Computed values

Formula, Space group, System, measured, Theory, Remark, Result
palmierite-type Ba3Nb2O8, R-3m, -1.6% biaxial strain in the (0001) plane, unstrained Ba3Nb2O8 (R-3m): volume 17.29 Å³/atom (diffraction), r²SCAN, -, V/N 17.1 Å³/atom
Si₂GeGa, Cm, -, -, HSE06, doubtful, mean magnitude of the group velocity on the Fermi surface 10.19 10⁵ m/s
Mg2SSe, I-42d, -2% biaxial strain in the (001) plane, -, PBEsol, -, "wavenumber of the lowest-lying optical phonon at the Brillouin zone centre (negative if imaginary) 80.44 1/cm; mean κ_lat (T = 300 K) 9.973 W/(m K); lattice thermal conductivity perpendicular to the c axis at room temperature 9.886 W/(m K); lattice thermal conductivity κL along c at room temperature 10.15 W/(m K); κl,avg (300 K, no isotope scattering) 10.40 W/(m K)"
Rh₂CdSn₃, Fmmm, -, -, PET-MAD-S 1.6 (machine-learned potential), -, modulus of rigidity (Hill average) 23.78 GPa; Young's modulus (Voigt–Reuss–Hill average) 65.93 GPa; ν_VRH 0.386; longitudinal sound velocity vl (polycrystalline) 3.843 km/s; polycrystalline transverse sound velocity 1.655 km/s; Debye temperature derived from elastic moduli 200.2 K
SnHfNb2S8, P2/m, -, -, vdW-DF-C09, -, V/N 20.3 Å³/atom
ordered Bi₂Te₁.₅S₁.₅, Pmn2₁, +0.75% shear strain between [010] and [100], -, r²SCAN+D3(BJ), -, ΔE vs. the undeformed cell 0.009 meV/atom; τ_shear 0.014 GPa
Mg₃Hg₂ZnS₆, P3m1, -, -, PBEsol, -, formation energy from the elements -0.90 eV atom⁻¹
ScZr₄NbSi₄, P4/m, -, -, PBEsol, -, bulk resistivity at room temperature 47.7 μΩ·cm